Computed values

| crystal | space group | case | method | remark | result | lab value |
|---|---|---|---|---|---|---|
| Cd₂HgS₃ | P3m1 | +1% biaxial strain in the (0001) plane | r2SCAN meta-GGA | - | mean electron mass 0.07 m_e | - |
| TaMoS4 | - | sheet | DFT (PBE) | - | work function 5.94 eV | - |
| marcasite FeS2 | Pnnm | - | DFT (PBE) | - | volume 13.6 Å³/atom | volume = 13.61 Å³/atom (diffraction) |
| rhombohedral germanium telluride | - | +1.6% biaxial strain in the (11-20) plane, other dimensions held | r2SCAN meta-GGA | without LO-TO splitting | top optical phonon 160 cm-1 | unstrained GeTe (R3m): highest zone-centre phonon = 123 cm⁻¹ (Raman) |
| ZrTaB₂ | P4/mmm | - | r2SCAN meta-GGA | - | energy of formation -0.58 eV/atom | - |
| Sc₂Hf₃C₄P | R3m | - | DFT (PBEsol) | - | lattice constant a 3.301 Å; lattice constant c 42.29 Å; density 8.795 g/cm³; mean distance to the nearest neighbour 2.309 Å | - |
| copper aluminum ditelluride | R3̄m | - | PET-MAD-S 1.6 (machine-learned potential) | - | shear modulus (Hill average) 21.42 GPa; Young's modulus (Hill average) 57.68 GPa; elastic constant C11 102.9 GPa; elastic constant C12 43.43 GPa; elastic constant C13 42.09 GPa; elastic constant C33 101.8 GPa | - |
| hcp Fe | P63/mmc | +1.5% uniaxial strain along [11-20] | rSCAN | doubtful | density of states within about 0.2 eV of the Fermi level 1.214 states/eV per atom; mean Fermi velocity 3.679 10⁵ m/s | - |
| wurtzite magnesium oxide | - | +3% shear strain between [11-20] and [1-100] | DFT (PBEsol) | - | mean distance to the nearest neighbour 1.972 Å; shortest distance from Mg to its first shell of neighbours 1.972 Å; longest distance from Mg to its first shell of neighbours 1.993 Å | - |
| Au₃AgSn₄ | Pmma | - | MACE-MPA-0 (machine-learned potential) | without LO-TO splitting | top optical phonon 162 cm-1 | - |
| Ti₃Mo₃Al₄ | Amm2 | - | optB88-vdW | - | density of states within about 0.2 eV of the Fermi level 0.463 states/eV per atom | - |
| Tb2BiO2 | I4/mmm | +3% biaxial strain in the (100) plane | PET-OMat-S (machine-learned potential) | - | energy relative to the unstrained cell 13.41 meV/atom; mean in-plane stress, positive in tension 3.340 GPa | - |